Computed values

1. cobalt platinum nickel germanide CoPt2NiGe4 (Pm), uniaxial strain ∥ [100]: -0.8%: DFT (PBEsol) atomic volume 14.5 Å³/atom
2. In2PAs (P-4m2): r2SCAN meta-GGA atomic volume 27.1 Å³/atom
3. K2CdSe2O6 (R-3m): r2SCAN meta-GGA atomic volume 16.2 Å³/atom; vs lab value: volume = 16.14 Å³/atom (298 K, diffraction)
4. scandium aluminum nitride ScAlN2 (P3m1), under 3 GPa pressure: PET-MAD-S 1.6 (machine-learned potential) atomic volume 12.2 Å³/atom
5. InAl3N4 (Cm), -3% uniaxial strain along [010]: PET-MAD-S 1.6 (machine-learned potential) atomic volume 11.4 Å³/atom
6. yttrium aluminum sulfide YAlS3 (Pm-3m), under 2.5 GPa pressure: DFT-LDA atomic volume 18.2 Å³/atom
7. platinum nickel telluride Pt3NiTe4 (R3m), uniaxial strain ∥ [11-20]: -3.6%: rev-vdW-DF2 atomic volume 22.2 Å³/atom
8. intermetallic WMo2 (P-3m1), (0001)-plane biaxial strain: +3.6%: r2SCAN meta-GGA atomic volume 16.5 Å³/atom
9. intermetallic GaPb3 (P63/mmc), (0001)-plane biaxial strain: +1%: SCAN atomic volume 28.6 Å³/atom
10. molybdenum tungsten oxide MoWO5 (Amm2): PET-OMat-S (machine-learned potential) atomic volume 14.1 Å³/atom
11. MnFe (P4/mmm), +2.4% uniaxial strain along [001]: r2SCAN meta-GGA (remark: doubtful) atomic volume 10.3 Å³/atom
12. CaSrNF (R3m), (0001)-plane biaxial strain: -0.5%: r2SCAN meta-GGA atomic volume 17.0 Å³/atom
13. strontium cobalt oxide Sr2Co2O5 (P4/mmm), magnetic moments reversed on every other (100) plane: DFT (PBE) atomic volume 12.7 Å³/atom; vs lab value: Sr2Co2O5 (Ima2): volume = 13.36 Å³/atom (diffraction)
14. yttrium aluminum silicide YAl2Si2 (P-3m1), under 4 GPa pressure: DFT (PBE) atomic volume 19.2 Å³/atom; vs lab value: YAl2Si2 (P-3m1) at ambient pressure: volume = 20.06 Å³/atom (diffraction)
15. BaMg2Bi2 (P-3m1), -1.2% uniaxial strain along [0001]: PET-OMat-S (machine-learned potential) atomic volume 34.9 Å³/atom; vs lab value: unstrained BaMg2Bi2 (P-3m1): volume = 33.63 Å³/atom (diffraction)
16. silver nitrite (AgNO2) (Imm2): rVV10 atomic volume 13.6 Å³/atom; vs lab value: volume = 14.10 Å³/atom (diffraction)
17. HZO (HfZrO4) (Cmmm): DFT-LDA atomic volume 12.2 Å³/atom
18. RbLiSO (P3m1): DFT (PBE) atomic volume 23.4 Å³/atom
19. intermetallic MoRu11 (R32), uniaxial strain ∥ [1-100]: -0.5%: GFN1-xTB (tight binding) atomic volume 14.5 Å³/atom
20. lanthanum manganese titanium oxide La2MnTi3O10 (I-4m2): SevenNet-0 (machine-learned potential) atomic volume 12.9 Å³/atom
21. Ga2S2Te (I41md), +2.4% biaxial strain in the (001) plane: DFT (PBEsol) atomic volume 26.0 Å³/atom
22. ZrO2 (P42/nmc): vdW-DF-cx atomic volume 11.2 Å³/atom; vs lab value: volume = 11.16 Å³/atom (diffraction)
23. SiGeO4 (P21/c): DFT (PBE) atomic volume 8.9 Å³/atom
24. HgInGaSe4 (Aem2): MACE-MPA-0 (machine-learned potential) atomic volume 28.8 Å³/atom
25. TiSiO4 (Cmmm): PW91 atomic volume 9.3 Å³/atom
26. B2NAs (P3m1): DFT (PBEsol) atomic volume 9.7 Å³/atom
27. AlBNP (P-6m2), (0001)-plane biaxial strain: +2%: PBE+D3(BJ) atomic volume 14.6 Å³/atom
28. Ga5AlP5As (Cm): MACE-MPA-0 (machine-learned potential) atomic volume 21.2 Å³/atom
29. B20 cobalt monosilicide, uniaxial strain ∥ [001]: -2%: GFN1-xTB (tight binding) atomic volume 11.4 Å³/atom
30. intermetallic Zr2Ta3 (R-3m): EAM (force field) atomic volume 19.8 Å³/atom
31. NiFe9 (P-6m2): DFT (PBEsol) atomic volume 9.9 Å³/atom
32. barium zirconium titanium oxide Ba2ZrTiO6 (P4/mmm), uniaxial strain ∥ [110]: +1.5%: r2SCAN meta-GGA atomic volume 14.0 Å³/atom